At the r2SCAN level, Pd4C (No. 221) shows a N(EF) of 0.678 states/eV per atom.
At the rev-vdW-DF2 level, NbWS2Se2 (No. 187) (on the lattice of ReWS2Se2) shows a N(EF) of 0.869 states/eV per atom.
According to PW91, CuCoPtNi (No. 47) has a N(EF) of 1.262 states/eV per atom, a ⟨vF⟩ of 2.674 10⁵ m/s, a near-EF spin polarization of -60.46 % and a maximum spin magnetic moment on a single atom of 1.762 Bohr magnetons.
According to WC, CoFe (No. 35) has a N(EF) of 0.984 states/eV per atom, a near-EF spin polarization of -67.26 % and a maximum spin magnetic moment on a single atom of 2.560 Bohr magnetons. Experimentally, CoFe (Pm-3m) has an ordered moment of 2.9 μB (for Fe).
According to PBE, Cu7Zn (P2/m) (+0.8% biaxial strain in the (001) plane) has a N(EF) of 0.282 states/eV per atom, a strain-induced change in total energy of 1.129 meV atom⁻¹ and an avg. in-plane stress (+ = tension) of 1.952 GPa.
According to RPBE, cubic SrRuO3 (Pm-3m) has a N(EF) of 0.508 states/eV per atom, a near-EF spin polarization of 5.35 % and a maximum spin magnetic moment on a single atom of 1.028 Bohr magnetons. Experimentally, SrRuO3 (Pnma) has an ordered moment of 1.4 μB (for Ru, neutron powder diffraction).
According to PBE+D3(BJ), zinc tin nitride (No. 187) has a N(EF) of 0.285 states/eV per atom.
According to LDA, Pt5NiGe2Si2 (No. 8) (-2% biaxial strain in the (001) plane) has a N(EF) of 0.343 states/eV per atom and an avg. in-plane stress (+ = tension) of -5.772 GPa.